Simulation summary

crystal	symmetry	case	method	remark	magnetic moment [μB per atom]	experiment
tetragonal Gd2VAsO8	I-4m2	superlattice with a 1 + 1 repeat	r²SCAN	-	1.17	-
tetragonal Nd2MnReGe2	P-4m2	superlattice with a 1 + 1 repeat	TM	-	1.69	-
orthorhombic TiCrAu10	Pmma	superlattice with a 2 + 2 repeat	PBEsol	-	0.36	-
MnSeTe	-	atomically thin sheet, bilayer, 0° twist, Se atop Se	LDA	-	0.96	-
tetragonal Fe2CoNi4W	P4/mmm	superlattice with a 1 + 1 repeat	HSE12s	-	1.39	-
trigonal ordered Fe2In0.5Ga0.5	P-3m1	superlattice with a 1 + 1 repeat	PBEsol+SOC	-	1.49	-
tetragonal CaUSi4	I-4m2	superlattice with a 1 + 1 repeat	mTASK	-	0.49	-
cubic WFeCo4	F-43m	-	LDA	-	0.76	-
tetragonal MoWCoNi	P4/nmm	superlattice with a 1 + 1 repeat	SCAN+rVV10	-	0.23	-
orthorhombic Li2MnBr4	Cmmm	-	WC	-	0.71	-
tetragonal americium oxybromide (AmOBr)	P4/nmm	-	PBEsol	-	2.00	-
tetragonal Am2O2BrCl	P4mm	superlattice with a 1 + 1 repeat	r²SCAN	-	2.00	-
MnB	I41/amd	-	HSE06	-	1.20	MnB (Pnma): saturation moment per atom 0.93 μB (VSM)
tetragonal MnCoRu4Sb2	P4/mmm	superlattice with a 2 + 2 repeat	PBEsol	not the ground state	0.68	-
tetragonal U2CuNiP4	P-4m2	superlattice with a 1 + 1 repeat	HISS	-	0.48	-
U2BiSbTe2	P21/m	2 + 2 superlattice	PBEsol	-	0.85	-